At the rSCAN level, BaHLuTe2 (P4/mmm, No. 123) (cell parameters taken from BaLuTe2F) shows a calculated E_gap of 1.2 eV.

In experiments on AlNO8SiY4 (P21/c), the band gap is 4.56 eV (powder, 295 K, diffuse reflectance). At the BLYP level, AlNO8SiY4 (P21/c, No. 14) shows a calculated E_gap of 4.0 eV.

According to DFT-PBEsol, AgCu2Ga4Ir (P3m1, No. 156) has a calculated E_gap of 0.0 eV.

According to DD-RSH-CAM, wolframite InO4Ta ((010) plane strained biaxially by -1%) has a calculated E_gap of 6.4 eV.

Measurements on unstrained Nb5Se4 (I4/m) find a band gap of 0 eV (a metal, no gap). According to DFT-PBEsol, Nb5Se4 (I4/m, No. 87) ((110) plane strained biaxially by +2%) has a calculated E_gap of 0.0 eV.

According to GW (G0W0 from HSE06), ordered Mo0.75W0.25O3 (Cm, No. 8) ((001) plane strained biaxially by +1%) has a calculated E_gap of 3.7 eV.

According to DFT-HSE06, Lu2C2N4O (C2/c) (-0.5% biaxial strain in the (001) plane) has a calculated E_gap of 4.9 eV.

At the DFT-PBEsol level, KZnCdBO3Cl2 (R3) (at 0.5 GPa) shows a calculated E_gap of 3.1 eV.

At the rVV10 level, C14H10P2 (P21/c, No. 14) shows a calculated E_gap of 2.2 eV.

At the DD-RSH-CAM level, ZnSc2SnO6 (R3) shows a calculated E_gap of 5.9 eV.

According to DFT-r2SCAN, Ba3Hf2O7 (I4/mmm, No. 139) has a calculated E_gap of 4.2 eV.

According to PBEsol+SOC, VHf3S4Te4 (P3m1) (+3.6% shear strain between [11-20] and [0001]) has a calculated E_gap of 0.0 eV.

According to DFT-HSE06, RbBeP (P63/mmc) has a calculated E_gap of 1.6 eV.

At the DFT-HSE06 level, AgCuGa2Mn4 (Pm, No. 6) shows a calculated E_gap of 0.0 eV.

At the HSE06+D3(BJ) level, CuFO (Pna21, No. 33) (remark: doubtful) shows a calculated E_gap of 1.2 eV.

According to WC, B3Co6GeHf3Si2 (Fmm2, No. 42) ((001) plane strained biaxially by -1.5%) has a calculated E_gap of 0.0 eV.

At the DFT-HSE06 level, CoB2SnO6 (R-3) shows a calculated E_gap of 4.5 eV.

According to DFT-PBEsol, D019 WIr3 (P63/mmc) (+0.8% biaxial strain in the (11-20) plane) has a calculated E_gap of 0.0 eV.

Experiment gives AsRuS (arsenopyrite type, P21/c) an optical gap of 1.2 eV (298 K, approximate, diffuse reflectance). According to DFT-r2SCAN, AsRuS (P21, No. 4) has a calculated E_gap of 1.2 eV.

According to PBEsol+DMFT, LiMnN (Pmn21, No. 31) has a calculated E_gap of 0.0 eV.

At the DFT-HSE06 level, RbIF (I4/mmm) shows a calculated E_gap of 2.6 eV.

At the DFT-r2SCAN level, GeSb2Se2Te2 (R-3m) (at 1 GPa) shows a calculated E_gap of 0.0 eV.

According to DFT-PBEsol, AlNbNi4 (F-43m, No. 216) has a calculated E_gap of 0.0 eV.

At the DFT-PBEsol level, Cd2Sn2S3Se (R-3m) (on the lattice of Pb2Sn2S3Se) shows a calculated E_gap of 0.2 eV.